First-principles data

Calculations on PtNiSi (I$\bar{4}$m2) (in the unit cell of PtPdSi) with DFT-LDA yield a net magnetic moment μ of 0.00 Bohr magnetons per atom.
Calculations on MnCoNi$_6$ (P4/mmm) (-1.5% [001] uniaxial strain) with r²SCAN yield a net magnetic moment μ of 1.27 Bohr magnetons per atom.
With r²SCAN, we obtain for Re$_2$Se$_3$Te (P3m1) a net magnetic moment μ of 0.12 Bohr magnetons per atom.
Calculations on HfTi2WO8 (Imm2) with WC yield a net magnetic moment μ of 0.16 Bohr magnetons per atom.
Calculations on Fe$_4$RhCo$_3$ (P4/mmm) (-2.4% (001) biaxial strain) with GGA-PBEsol yield a net magnetic moment μ of 2.15 Bohr magnetons per atom.
Calculations on Nb₃Mn₃YGe₆ (P6mm, no. 183) (-0.8% (0001) biaxial strain) with GGA-PBEsol yield a net magnetic moment μ of 0.45 Bohr magnetons per atom.
With GGA-PBE, we obtain for B2 NiGa (in the unit cell of NiAl) a net magnetic moment μ of 0.00 Bohr magnetons per atom.
Calculations on NbMnFe$_4$ (P$\bar{6}$m2) with GGA-PBE yield a net magnetic moment μ of 1.66 Bohr magnetons per atom.
Calculations on PbVO3 (P4mm) (spins ferromagnetic) with r²SCAN yield a net magnetic moment μ of 0.20 Bohr magnetons per atom.
Calculations on MnZnTe$_2$ (Cm) (under biaxial strain of +1.5% in the (010) plane, other dimensions fixed) with rev-vdW-DF2+U yield a net magnetic moment μ of 0.00 Bohr magnetons per atom.
Calculations on Mn$_2$IrCo (C2/m) (P = 5 GPa) with DFT-LDA (remark: not the ground state) yield a net magnetic moment μ of 0.00 Bohr magnetons per atom.
With PBE+U, we obtain for Cr6ReO12 (R-3) a net magnetic moment μ of 1.00 Bohr magnetons per atom.
Calculations on Fe$_3$Co$_2$Ni (P$\bar{3}$m1) with revPBE yield a net magnetic moment μ of 2.04 Bohr magnetons per atom.
Calculations on CoTiF$_6$ (Fm$\bar{3}$m) with SCAN (remark: not the ground state) yield a net magnetic moment μ of 0.38 Bohr magnetons per atom.
Calculations on CsVSe$_2$O$_8$ (P321) with r²SCAN yield a net magnetic moment μ of 0.17 Bohr magnetons per atom.
With r²SCAN, we obtain for MnFeSe$_2$ (P$\bar{4}$m2) (-1.2% (001) biaxial strain) a net magnetic moment μ of 0.98 Bohr magnetons per atom.
With BLYP, we obtain for HfVTi$_2$O$_8$ (P422) a net magnetic moment μ of 0.08 Bohr magnetons per atom.
With PBE+U, we obtain for InCrO3 (Pna21) (spins alternating (001) planes) a net magnetic moment μ of 0.00 Bohr magnetons per atom.
With r²SCAN, we obtain for stannite copper manganese tin sulfide (I$\bar{4}$2m) a net magnetic moment μ of 0.62 Bohr magnetons per atom. When Cu2MnSnS4 (I-42m) is measured, the saturation moment per atom is 0.5875 μB (in a saturating field, 1.4 K, vibrating-sample magnetometry).
With revTPSS, we obtain for cubic SrRuO3 (Pm-3m) a net magnetic moment μ of 0.00 Bohr magnetons per atom. In the lab, SrRuO3 (orthorhombic distorted perovskite (GdFeO3 type), Pnma) shows a saturation moment per atom of 0.28 μB (high-field magnetization).
With GGA-PBE, we obtain for Mn$_2$CO (R$\bar{3}$m) a net magnetic moment μ of 1.40 Bohr magnetons per atom.
With PW91, we obtain for Co$_4$TiAl$_3$ (Im$\bar{3}$m) a net magnetic moment μ of 0.09 Bohr magnetons per atom.
Calculations on a sheet of TiVO4 (+0.8% biaxial strain in its plane) with LDA (VWN) yield a net magnetic moment μ of 0.17 Bohr magnetons per atom.
Calculations on VO$_2$ (vanadium(IV) oxide) (Fd$\bar{3}$m) with GGA-PBEsol yield a net magnetic moment μ of 0.04 Bohr magnetons per atom.
Calculations on CoAu2InSn (P3m1) with GGA-PBEsol yield a net magnetic moment μ of 0.31 Bohr magnetons per atom.
With DFT-LDA, we obtain for Ag$_2$MnGeTe$_4$ (I$\bar{4}$2m) (remark: not the ground state) a net magnetic moment μ of 0.57 Bohr magnetons per atom.
With GGA-PBEsol, we obtain for NbMo2ReS8 (P-6m2) (+1.6% biaxial strain in the (0001) plane) a net magnetic moment μ of 0.03 Bohr magnetons per atom.
Calculations on FePdCo2 (I4/mmm) (+1.2% biaxial strain in the (001) plane) with DFT-LDA yield a net magnetic moment μ of 1.58 Bohr magnetons per atom.
With rev-vdW-DF2, we obtain for MnFeBr$_6$ (R3) (+3.6% (0001) biaxial strain) a net magnetic moment μ of 0.12 Bohr magnetons per atom.
Calculations on ZrFe$_6$Ge$_6$ (P6/mmm) (↑↓↑↓ spin stacking of (0001) planes) with DFT-LDA yield a net magnetic moment μ of 0.00 Bohr magnetons per atom.
Calculations on RhPd2Ni (Pmm2) (on the lattice of CoPd2Ni) with GGA-PBEsol yield a net magnetic moment μ of 0.26 Bohr magnetons per atom.
With GGA-PBEsol, we obtain for CoNb$_2$O$_6$ (cobalt(II) niobate) (P4$_2$/mnm) a net magnetic moment μ of 0.33 Bohr magnetons per atom.